Formula, Space group, Method, Atomic volume [Å^3/atom], measured
2H-TaS₂, P6₃/mmc, optB86b-vdW, 19.1, volume 19.18 Å³/atom (diffraction)
LuAgBe₃S₅, R3m, DFT-r2SCAN, 17.4, -
kermesite (Sb2OS2), P-1, r2SCAN+D4, 21.8, volume 21.36 Å³/atom (diffraction)
double perovskite Ba₂CdTeO₆, -, DFT-HSE06, 14.6, -
AgCu₂Se₂, P-42₁m, DFT-r2SCAN, 18.9, -
CaPdSn, F-43m, DFT-r2SCAN, 24.6, -
KBeCl₃, R32, DFT-HSE06, 32.9, -
SnSiF₆, P1, DFT-PBEsol, 13.7, -
NaLiO₂, P6₃/mmc, DFT-r2SCAN, 10.1, -
CaCuP, P63/mmc, DFT-HSE06, 18.6, -
NaLi2Ni2N2, Cmmm, r2SCAN+rVV10, 12.5, -
Zr3GeO8, I-42m, DFT-PBEsol, 10.9, volume 10.91 Å³/atom (diffraction)